Calculated properties

compound	symmetry	case	theory	remark	volume [Å³/atom]	observed
CuAuCdSiTe$_{4}$	I$\bar{4}$	-	r2SCAN+D3(BJ)	-	28.8	-
SrCa2As2	P-3m1	-	LDA	-	28.7	-
YRhCuSi2	I-4m2	-	MS2	-	15.9	-
Sr$_{3}$CoO$_{6}$	C2/m	-	r2SCAN+rVV10	-	13.6	-
MnCoNi$_{4}$	Pmm2	-	BEEF-vdW	-	11.5	-
GaAlN2	Pmmn	at 2 GPa	r²SCAN	-	8.8	-
ordered Ba$_{0.5}$Sr$_{0.5}$GaSn	P4mm	-	r²SCAN	-	30.9	-
ordered ZnS$_{0.2}$Se$_{0.8}$	I4/mmm	-	MACE-MPA-0 (machine-learned potential)	-	18.8	-
RhCo$_{4}$	I4/m	-	BLYP	-	12.3	-
Ga$_{2}$CS	P$\bar{4}$m2	-	r²SCAN	doubtful: two programs disagree under PBEsol	15.8	-
ZrTe	P-6m2	+0.8% biaxial strain in the (10-10) plane	GGA-PBEsol	-	23.5	unstrained ZrTe (P-6m2): volume 23.63 Å³/atom (diffraction)
ordered CuIn$_{0.5}$Ga$_{0.5}$O$_{2}$	P$\bar{6}$m2	-	PET-MAD-S 1.6 (machine-learned potential)	-	12.3	-
Nb2Al3	Fdd2	-	GGA-PBEsol	-	16.1	-
GeSn$_{6}$C	P3m1	-	r²SCAN	-	28.6	-
K2InCl5	C2	-	HSE06	-	36.1	-
AlBN$_{2}$	P3m1	at a pressure of 4 GPa	AM05	-	8.1	-